{"formula": "lithium aluminum disulfide (LiAlS2)", "sg": "R3m, rhombohedral", "case": "magnesium incorporated on the aluminum sublattice (MgAl), 1 in 7", "xc": "PW91", "remark": "doubtful: the moment doesn't fit the electron count, so bands are partly filled on this k-mesh", "calculated width of the largest electronic gap close to EF [eV]": 1.869, "calculated energy gap between occupied and unoccupied states [eV]": 0.000}
{"formula": "ordered Ge0.5Si2.5N4", "sg": "R-3m, rhombohedral", "xc": "PBE0@PBE", "calculated width of the largest electronic gap close to EF [eV]": 4.333, "calculated energy gap between occupied and unoccupied states [eV]": 4.333}
{"formula": "ordered In0.25Ga0.25Al0.5N", "sg": "Pm, monoclinic", "case": "neutral missing aluminum atom (VAl) (site 2 of 2), 32-atom cell", "xc": "HSE06@PBE", "calculated width of the largest electronic gap close to EF [eV]": 1.386, "calculated energy gap between occupied and unoccupied states [eV]": 0.840, "cell spin magnetic moment [Bohr magnetons]": 2.999, "maximum local spin moment [Bohr magnetons]": 0.228}
{"formula": "Ge5Si", "sg": "Cm, monoclinic", "xc": "DFT-HSE06", "calculated width of the largest electronic gap close to EF [eV]": 0.834, "calculated energy gap between occupied and unoccupied states [eV]": 0.834}
{"formula": "zinc orthotitanate (Zn2TiO4)", "sg": "P4322, tetragonal", "xc": "HSE03", "calculated width of the largest electronic gap close to EF [eV]": 3.833, "calculated energy gap between occupied and unoccupied states [eV]": 3.833, "expt.": "Zn2TiO4 (cubic inverse spinel, Fd-3m): optical gap = 3.44 eV (direct Tauc plot, phase assigned within multiphase powder, diffuse reflectance Tauc plot)"}
{"formula": "GeSb2Se4", "sg": "R3m, rhombohedral", "xc": "HSE06@PBE", "calculated width of the largest electronic gap close to EF [eV]": 0.458, "calculated energy gap between occupied and unoccupied states [eV]": 0.458}
{"formula": "ordered BaZr0.5Ti0.5O3", "sg": "Fm-3m, cubic", "case": "nitrogen incorporated on the oxygen sublattice (NO), 8.33% N", "xc": "mBJ", "remark": "doubtful", "calculated width of the largest electronic gap close to EF [eV]": 1.743, "expt.": "undoped BaZr0.5Ti0.5O3 (alloy, Pm-3m): band gap = 3.3 eV (diffuse reflectance)"}
{"formula": "YLa5O9", "sg": "Cm, monoclinic", "xc": "vdW-DF-cx", "calculated width of the largest electronic gap close to EF [eV]": 3.845, "calculated energy gap between occupied and unoccupied states [eV]": 3.845}
{"formula": "InScSi2O7", "sg": "C2, monoclinic", "case": "neutral missing oxygen atom (VO) (site 2 of 4), 33-atom cell", "xc": "DFT-PBEsol", "calculated width of the largest electronic gap close to EF [eV]": 3.169, "calculated energy gap between occupied and unoccupied states [eV]": 3.169}
{"formula": "ordered Sc0.25Ga0.5Al0.25N", "sg": "P-42m, tetragonal", "case": "cobalt incorporated on the aluminum sublattice (CoAl), 1 in 4", "xc": "DFT-PBE", "calculated width of the largest electronic gap close to EF [eV]": 0.571, "calculated energy gap between occupied and unoccupied states [eV]": 0.353}
{"formula": "HfSSe", "case": "neutral missing selenium atom (VSe) in a sheet, 36-atom cell", "xc": "DFT-HSE06", "calculated width of the largest electronic gap close to EF [eV]": 1.612, "calculated energy gap between occupied and unoccupied states [eV]": 0.153, "maximum local spin moment [Bohr magnetons]": 0.000}
{"formula": "ReWNbS6", "case": "neutral missing sulfur atom (VS) (next to 2 Nb and 1 W) in a sheet, 27-atom cell", "xc": "HSE06@PBE", "calculated width of the largest electronic gap close to EF [eV]": 1.570, "calculated energy gap between occupied and unoccupied states [eV]": 1.570}
{"formula": "germanium selenide (GeSe)", "case": "thallium incorporated on the germanium sublattice (TlGe) in a sheet, 25% Tl", "xc": "DFT-PBE", "calculated width of the largest electronic gap close to EF [eV]": 0.342, "calculated energy gap between occupied and unoccupied states [eV]": 0.000}
{"formula": "CsMgF3", "sg": "Pm-3m", "xc": "HSE06@PBE", "calculated width of the largest electronic gap close to EF [eV]": 9.088, "calculated energy gap between occupied and unoccupied states [eV]": 9.088}
{"formula": "rock-salt strontium selenide", "case": "sulfur incorporated on the selenium sublattice (SSe), 1 in 16", "xc": "vdW-DF-C09", "calculated width of the largest electronic gap close to EF [eV]": 2.488, "calculated energy gap between occupied and unoccupied states [eV]": 2.488, "expt.": "undoped SrSe (NaCl type, Fm-3m): band gap = 3.81 eV (single crystal, 2 K, indirect, X conduction band to Gamma valence band)"}
{"formula": "Cd3ZnTe4", "sg": "P-43m", "case": "Cl substituting for Te, 1 in 16", "xc": "PW91", "calculated width of the largest electronic gap close to EF [eV]": 0.683, "calculated energy gap between occupied and unoccupied states [eV]": 0.000}